DFT results

According to SevenNet-0 (machine-learned potential), CdSr2F6 in Cmce, no. 64 has a volume per atom of 16.1 Å³ per atom.
According to PBE+U, FeK5O4 in Pmmn, no. 59 has a volume per atom of 20.6 Å³ per atom.
At the SevenNet-0 (machine-learned potential) level, ZnHgO2 in R-3m, no. 166 ((10-10) biaxial strain, ε = -2.4%) (remark: doubtful: a label or description may not fit the structure that was computed) shows a volume per atom of 13.7 Å³ per atom.
According to rev-vdW-DF2, Pt3SSe5 in P31m, no. 157 has a volume per atom of 20.2 Å³ per atom.
At the r2SCAN meta-GGA level, L1₂-ordered AgPt3 ([111] axis strained uniaxially by +0.75%) shows a volume per atom of 15.7 Å³ per atom. When unstrained AgPt3 (Pm-3m) is measured, the volume is 14.83 Å³/atom (diffraction).
According to DFT-LDA, Mn6CN2 in P-31m, no. 162 (remark: doubtful: it relaxed to a cell whose proportions differ from the given one's by over 8%) has a volume per atom of 8.7 Å³ per atom.
At the HSE06 hybrid DFT level, GaPt2YCa in Imm2, no. 44 shows a volume per atom of 21.0 Å³ per atom.
At the PET-OMat-S (machine-learned potential) level, SnSr2Ba2S5 in P1, no. 1 (P1 ordering, 44% unlike pairs) shows a volume per atom of 30.0 Å³ per atom.